First-principles data

orthorhombic InB7P8 (Pmm2) by GFN1-xTB (tight binding) → mean atomic volume 17.0 Å^3/atom
trigonal BaMg2Sb2 (P-3m1) by DFT (PBE) → mean atomic volume 33.1 Å^3/atom; vs experiment: volume = 31.92 Å³/atom (diffraction)
NaBiS2 (I41/amd) by MACE-MPA-0 (machine-learned potential) → mean atomic volume 24.0 Å^3/atom
2H-BaMnO3 (P63/mmc), no spin by DFT (PBEsol) → mean atomic volume 13.0 Å^3/atom; vs experiment: BaMnO3 (P63/mmc): volume = 13.54 Å³/atom (diffraction)
AgCo2Ni (P4mm) by EAM (force field) → mean atomic volume 12.8 Å^3/atom
TiSi2O6 (C2) by DFT (PBE) → mean atomic volume 15.4 Å^3/atom
MgZnO2 (Cm) by rigid-ion Morse (force field) → mean atomic volume 11.8 Å^3/atom
tetragonal yttrium nickel borocarbide (I4/mmm), at p = 10 GPa by SevenNet-0 (machine-learned potential) → mean atomic volume 10.4 Å^3/atom
Ga2NP (P-6m2) by PBE+D3(BJ) → mean atomic volume 17.3 Å^3/atom
monoclinic MnZn2Te3 (Cm), +1.6% [100] uniaxial strain by DFT (PBE) → mean atomic volume 30.2 Å^3/atom
NbTi3O8 (P2/m) by MACE-MPA-0 (machine-learned potential) → mean atomic volume 11.1 Å^3/atom
orthorhombic Ru2NiAl3 (Pmmm) by DFT (PBE) → mean atomic volume 13.1 Å^3/atom